DFT results

At the MACE-MPA-0 (machine-learned potential) level, post-perovskite gallium(III) oxide shows a volume of 9.6 Å³/atom. As measured, Ga2O3 (C2/m) has a volume of 10.44 Å³/atom (273 K, diffraction).
At the MACE-MPA-0 (machine-learned potential) level, LaIrSbO6 [P-31c] shows a volume of 14.2 Å³/atom.
At the PBEsol level, Ag4 Ba3 La1 [No. 123] shows a volume of 30.5 Å³/atom.
According to PBEsol, Cu2 Lu1 Si1 [No. 63] ((100) in-plane biaxial strain of +1%) has a volume of 15.4 Å³/atom.
At the HISS level, MgCoNi3O8 [R-3m] (+3% biaxial strain in the (11-20) plane) shows a volume of 10.4 Å³/atom.
According to optPBE-vdW, Na2RuBr6 [R-3] has a volume of 28.7 Å³/atom.
At the PBEsol level, Si7 Sn9 [No. 156] ((0001) in-plane biaxial strain of +1.5%) shows a volume of 28.3 Å³/atom.
At the rev-vdW-DF2 level, In3 S1 Se2 [No. 156] shows a volume of 28.7 Å³/atom.
According to PBEsol, CaMnSb2 [P4/nmm] (+1.5% biaxial strain in the (001) plane) has a volume of 24.4 Å³/atom.
At the PET-OMat-S (machine-learned potential) level, Bi1 S3 Sc1 Se2 Sn2 [No. 8] shows a volume of 27.4 Å³/atom.
At the r2SCAN level, CdHgO2 [I-42d] shows a volume of 17.2 Å³/atom. When CdHgO2 (C2/m) is measured, the volume is 15.04 Å³/atom (diffraction).
At the rigid-ion Morse (force field) level, Ba1 Cu2 O2 [No. 141] (uniaxial strain ∥ [100]: +2%) shows a volume of 16.3 Å³/atom. In experiments on unstrained Ba1 Cu2 O2 (I41/amd), the volume is 16.48 Å³/atom (diffraction).
At the PBEsol level, tantalum diarsenide [No. 12] ((001) in-plane biaxial strain of -2%) shows a volume of 17.2 Å³/atom.
At the HSE06 level, Al3 Re1 Sc2 Ti2 [No. 119] shows a volume of 16.8 Å³/atom.
At the HISS level, C2 Si2 Y3 [No. 139] shows a volume of 17.8 Å³/atom.
According to r2SCAN+rVV10, Hf1 S1 Se7 Sn3 [No. 8] has a volume of 25.9 Å³/atom.
According to r2SCAN, cadmium(II) oxide [No. 225] ((001) in-plane biaxial strain of +1.6%) has a volume of 13.4 Å³/atom. Measurements on unstrained CdO (Fm-3m) find a volume of 12.95 Å³/atom (diffraction).
At the PBEsol level, Al5 Fe1 Hf1 [No. 123] ((110) in-plane biaxial strain of -2.4%) shows a volume of 15.4 Å³/atom.
According to MACE-MPA-0 (machine-learned potential), La2 Pd2 Tl1 [No. 127] (at p = 3 GPa) has a volume of 24.4 Å³/atom.
At the PBEsol level, tetragonal strontium tungstate (uniaxial strain ∥ [110]: +1.5%) shows a volume of 14.6 Å³/atom.
At the MACE-MPA-0 (machine-learned potential) level, cubic YSn₃ shows a volume of 26.3 Å³/atom.
At the r2SCAN level, MnFeNi4Ga2 [P4/mmm] shows a volume of 11.8 Å³/atom.
According to WC, MgSc2Ir [P4/mmm] has a volume of 20.0 Å³/atom.
According to AM05, Ge7 Si4 Sn3 [No. 160] (R3m ordering, 43% unlike pairs) has a volume of 24.8 Å³/atom.
According to PET-MAD-S 1.6 (machine-learned potential), Al4 As4 B1 Sb1 [No. 160] has a volume of 22.3 Å³/atom.
According to r2SCAN+D3(BJ), Ga4 S1 Se1 Te2 [No. 6] (uniaxial strain ∥ [010]: -1%) has a volume of 26.7 Å³/atom.
According to PET-OMat-S+D3(BJ) (machine-learned potential), Br1 Cd1 I1 [No. 186] (at p = 4 GPa) has a volume of 28.3 Å³/atom.
According to r2SCAN, La4Cu4O4SSe3 [P4mm] (+0.8% uniaxial strain along [110]) has a volume of 17.9 Å³/atom.
According to PBEsol, Ag1 Ba2 O4 Y1 [No. 123] (at p = 5 GPa) has a volume of 18.7 Å³/atom.
At the MACE-MPA-0 (machine-learned potential) level, Mg2 P3 Sb1 Sn2 [No. 5] shows a volume of 27.3 Å³/atom.
According to optB86b-vdW, C3 Nb1 Ta5 [No. 157] has a volume of 13.9 Å³/atom.
At the r2SCAN+D3(BJ) level, Cd3 Pt3 Sc2 Zr1 [No. 38] shows a volume of 18.9 Å³/atom.